HSE06 gives YRhC$_2$ [C2] a calculated band gap E$_g$ of 0.00 eV.
PBEsol gives trigonal BaSi2 [P-3m1] (at 4 GPa) an out-of-plane (c-axis) ρλ product of 23.85 10⁻¹⁶ Ω m².
r2SCAN predicts that Cd$_2$MgSeTe$_2$ [Imm2] has a CBM effective mass of 0.13 m0.
r2SCAN+D3(BJ)-ATM predicts that calcium stannate (CaSnO$_3$) [Cmcm] (uniaxial strain ε = +1% along [100]) has a strain energy E$_s$ of 1.298 meV/atom and a longitudinal stress in uniaxial tension (+) or compression (−) of 3.421 GPa.
r2SCAN+rVV10 gives ScInN$_2$ [I4$_1$/amd] (remark: doubtful: it includes the strain energy of another functional's geometry) an enthalpy of formation of -1.12 eV atom⁻¹.
rigid-ion Morse (force field) predicts that α-quartz germania [P3$_1$21] has an average volume per atom of 16.6 Å³/atom. In experiments on it, the volume is 13.54 Å³/atom (298 K, diffraction).
HISS gives Y$_2$OsAgC [P4/mmm] a C$_{33}$ of 495.9 GPa, a C$_{44}$ of 43.16 GPa, an isotropic Poisson ratio (VRH) of 0.274, a longitudinal wave velocity of the polycrystalline aggregate of 5.112 km s⁻¹, a transverse acoustic velocity v$_T$ in polycrystalline form of 2.854 km s⁻¹ and an elastic Debye temperature θ$_D$ of 353.5 K.
TASK gives Ba$_2$ZnO$_3$ [C2/c] a calculated min. direct gap of 4.611 eV.
GW (G0W0 from HSE06) gives SnSi$_7$ [Cm] (+1.6% (001) biaxial strain) a calculated band gap E$_g$ of 0.88 eV.
r2SCAN predicts that Zr$_2$CO [P4/mmm] (remark: without LO-TO splitting) has a highest-frequency Γ mode without LO–TO splitting of 516 cm-1.
PBEsol predicts that rhombohedral InNa$_{2}$AsI$_{6}$ [R3, rhombohedral] (remark: doubtful) has a CBM effective mass of 0.34 m0.
HSE06 gives BaSr$_2$HfSn$_2$O$_9$ [P3m1] an enthalpy of formation of -2.65 eV atom⁻¹.
LAK gives NbCu$_3$ [I4/mmm] (remark: doubtful: it includes the strain energy of another functional's geometry) an enthalpy of formation of 0.14 eV atom⁻¹.
LDA predicts that Mo$_2$Si [I4/mcm] has an average volume per atom of 14.0 Å³/atom.
PET-OMat-S (machine-learned potential) gives Ge$_5$SSe$_2$Te$_2$ [R$\bar{3}$m] an average volume per atom of 23.9 Å³/atom.
TM predicts that IrB$_4$ [R$\bar{3}$m] has a calculated band gap E$_g$ of 0.00 eV.
HSE06 gives CdZn$_3$Se$_3$Te [Pmm2] (remark: without LO-TO splitting) a highest-frequency Γ mode without LO–TO splitting of 221 cm-1.
SevenNet-l3i5 (machine-learned potential) predicts that CdGeTeO6 [P312] has a compression modulus of 110 GPa.
r2SCAN gives YZrZn4 [F-43m] (on the lattice of YZrAl4) a minimum optical phonon frequency ω$_{min}$ at the Γ point (imaginary modes negative) of 95.71 cm-1.
r2SCAN gives C54 titanium disilicide (-2.4% (001) biaxial strain) a maximum first-shell bond length around titanium of 2.712 angstrom and a lattice strain Δd/d$_0$ of the (001) planes of 0.593 %.
HSEsol+SOC predicts that BaLa$_2$SnO$_6$ [R3] (with the lattice vectors of SrLa$_2$SnO$_6$) has a calculated min. direct gap of 5.478 eV.
PET-MAD-S 1.6 (machine-learned potential) gives MgZnNa2F6 [Fm-3m] a compression modulus of 83 GPa.
SOGGA gives SrLa$_2$S$_2$H$_4$ [I4/mmm] (remark: doubtful) a CBM effective mass of 0.98 m0.
SCAN gives LiCuS [P6$_3$/mmc] an enthalpy of formation of -0.81 eV atom⁻¹.
PBEsol gives Sr$_2$BiI [R$\bar{3}$m] an average volume per atom of 39.5 Å³/atom.
PBEsol predicts that SrCaAgP [F$\bar{4}$3m] has a shear modulus (VRH average) of 27.67 GPa, a Young's modulus E in the Hill approximation of 69.73 GPa, a C$_{11}$ of 102.1 GPa, a C$_{12}$ of 21.59 GPa, a C$_{44}$ of 21.44 GPa and an isotropic Poisson ratio (VRH) of 0.260.
PBEsol predicts that SrNbNO2 [P4mm] (+1.5% shear strain between [100] and [001]) has a calculated band gap E$_g$ of 1.12 eV. Measurements on unstrained SrNbNO2 (alloy, I4/mcm) find a band gap of 1.9 eV (optical absorption edge).
r2SCAN+rVV10 gives MoGaO4 [Cmmm] (remark: doubtful: it includes the strain energy of another functional's geometry) an enthalpy of formation of -2.14 eV atom⁻¹.
HISS gives MnPbAl$_2$ [I4/mmm] a net magnetization of 1.07 Bohr magnetons per atom.
HSE06 predicts that TiOs$_2$Si [Fm$\bar{3}$m] has an average volume per atom of 13.4 Å³/atom.
HSE06+D3(BJ) predicts that AgAuS2 [C2/m] (remark: doubtful) has a calculated band gap E$_g$ of 0.60 eV.
PBEsol predicts that HfTiGe$_4$ [Amm2] has a density of states N(E) averaged over approximately E$_F$ ± 0.2 eV of 0.323 states/eV per atom, a shear modulus (VRH average) of 77.51 GPa, a Young's modulus E in the Hill approximation of 191.4 GPa, an isotropic Poisson ratio (VRH) of 0.234, a longitudinal wave velocity of the polycrystalline aggregate of 5.088 km s⁻¹ and a transverse acoustic velocity v$_T$ in polycrystalline form of 2.997 km s⁻¹.